rVV10 gives SbBN2 (P-6m2) a lowest optical phonon frequency at Γ (imaginary shown as negative) of -448.4 cm-1.
PET-OMat-S (machine-learned potential) gives spinel Co2TiO4 (Fd-3m) a lowest optical phonon frequency at Γ (imaginary shown as negative) of 135.2 cm-1.
PBE+D3(BJ) gives Ir2Se3Te (P3m1) a ρ of 9.896 g/cm3, an average nearest-neighbor distance of 2.542 Å, a lattice constant a of 3.544 Å, a c lattice constant of 11.55 Å and an Ir-site bond length averaged over the 6 nearest neighbours of 2.559 Å.
Stillinger-Weber (force field) gives ordered Cd0.5Zn0.5Se (P3m1, No. 156) a V/N of 25.1 Å3/atom.
r²SCAN predicts that ordered Mg0.5Cd0.5O (P3m1, No. 156) has a K_0 of 111 GPa.
MACE-MPA-0 (machine-learned potential) gives Ti2WMoSi4 (Pmm2) (-1.5% biaxial strain in the (001) plane) (remark: doubtful: it relaxed to a cell whose proportions differ from the given one's by over 8%) a V/N of 14.4 Å3/atom.
PBEsol gives 4H-ZnSe (P6_3mc, No. 186) ((0001)-plane biaxial strain: +1.2%) an E_strain of 2.359 meV atom⁻¹ and an average in-plane stress (tensile positive) of 1.534 GPa.
PBE+D3(BJ) gives ordered WS1.5Se0.5 (P-3m1, No. 164) (P-3m1-type order, 20% pairs of dissimilar atoms) a configurational energy (P3m1 ordering taken as zero) of 0.909 meV atom⁻¹.
r²SCAN gives ordered In0.4Ga0.6N (R3m, No. 160) a V/N of 13.1 Å3/atom.
Experimentally, In (A6, I4/mmm) has a shear modulus of 3.68 GPa and a Young's modulus of 10.6 GPa. vdW-DF-cx predicts that In (Im-3m) has a D(E) averaged from about 0.2 eV below to about 0.2 eV above E_F of 0.462 states/eV per atom, an average band velocity magnitude at E_F of 15.03 10⁵ m/s, a Voigt–Reuss–Hill shear modulus of 2.83 GPa, a Young's modulus (Voigt–Reuss–Hill average) of 8.29 GPa, a C11 of 38.17 GPa and a C12 of 37.86 GPa.
SevenNet-0 (machine-learned potential) gives InLiO (P4_222, No. 93) (external pressure of 4 GPa) (remark: doubtful: it relaxed to a cell whose proportions differ from the given one's by over 8%) a V/N of 15.6 Å3/atom.
PBEsol gives a two-dimensional (2D) nanosheet of HfSnSe4 an average nearest-neighbor distance of 2.675 Å, a geometric thickness (center to center of the outermost atoms) of 3.177 Å, a lattice constant a of 3.715 Å, a length of lattice vector b of 6.635 Å and a Hf-site bond length averaged over the 6 nearest neighbours of 2.671 Å.
PBEsol predicts that Ga2AlAsSb2 (P3m1, No. 156) has a Θ_D (elastic) of 285.8 K.
LDA predicts that spinel Y2CdS4 ((001)-plane biaxial strain: -0.5%) has a V/N of 23.8 Å3/atom.
GFN1-xTB (tight binding) predicts that TiO2(B) (C2/m) (-0.75% biaxial strain in the (100) plane) has an E_strain of 0.912 meV atom⁻¹ and an average in-plane stress (tensile positive) of -1.877 GPa.
optB88-vdW gives VWMo2S8 (P-6m2, No. 187) (fixed TaWMo2S8 cell) a D(E) averaged from about 0.4 eV below to about 0.4 eV above E_F of 0.155 states/eV per atom, a spin polarization near the Fermi level of -22.43 % and a maximum local spin moment of 0.774 μB.
PBEsol predicts that ordered Cd0.5Zn0.5S (R3m, No. 160) (uniaxial [0001] strain of -2.4%) has a hole effective mass m_h* harmonically averaged over directions of 0.324 m_0, an E_strain of 3.872 meV atom⁻¹ and a σ (uniaxial, tension positive) of -2.205 GPa.
PBEsol predicts that TaNb5C5 (Cm, No. 8) has an E_form of -0.72 eV/atom.
MACE-MPA-0 (machine-learned potential) gives YTi2TaO8 (I-4m2, No. 119) a lowest optical phonon frequency at Γ (imaginary shown as negative) of 108.8 cm-1.
MACE-MPA-0 (machine-learned potential) predicts that HfZr2MoC2N2 (Cm, No. 8) has a V/N of 12.2 Å3/atom.
PBEsol predicts that Pb2SnTiO6 (P4mm, No. 99) has a lattice constant a of 5.619 Å, a c lattice constant of 4.171 Å, a ρ of 8.534 g/cm3, an average nearest-neighbor distance of 2.049 Å, a smallest first-neighbour distance of oxygen of 1.761 Å and a largest O–ligand distance in the first coordination shell of 2.154 Å.
HSE06 gives TlAlPAs (P3m1) (on the lattice of InAlPAs) a theoretical E_g of 0.51 eV.
r²SCAN+D3(BJ) predicts that TiPtSe4 (P2/m, No. 10) (external pressure of 4 GPa) has a largest Pt–ligand distance in the first coordination shell of 2.532 Å and a volume change of -8.327 %.
MACE-MPA-0+D3(BJ) (machine-learned potential) gives InGa5As6 (Pmm2, No. 25) (strained +4.5% in shear between [001] and [100]) an E_strain of 6.729 meV atom⁻¹ and a shearing stress (τ) of 2.008 GPa.
PBEsol+U+D3 gives AuSO3 (P2_1/m, No. 11) a theoretical E_g of 0.38 eV.
In experiments on unstrained LuFe2O4 (charge-ordered layered rhombohedral-derived, R-3m), the saturation moment per atom is 0.4143 μB (magnetisation). PW91 gives LuFe2O4 (C2/m) (-1% biaxial strain in the (001) plane) a total magnetic moment per atom of 0.00 μ_B/atom.
PBEsol gives ordered GaP0.875As0.125 (Cm, No. 8) a theoretical E_g of 0.59 eV.
HSE06@PBE gives a two-dimensional (2D) nanosheet of CaZnCl4 an EA of 3.46 eV.
PBEsol predicts that ordered Ba0.5Sr0.5Au5 (P6/mmm, No. 191) (uniaxial [0001] strain of +1.6%) has a ρ of 14.39 g/cm3 and an average strain perpendicular to the loading direction of -0.570 %.
PBE+D3(BJ) predicts that Ag2PbPAs (P4mm, No. 99) (remark: doubtful) has a D(E) averaged from about 0.2 eV below to about 0.2 eV above E_F of 0.430 states/eV per atom.
r²SCAN gives cubic Laves phase CaPd2 a V/N of 18.9 Å3/atom.
PBE+D3(BJ) gives InBAl2P4 (P3m1, No. 156) an E_form of -0.17 eV/atom.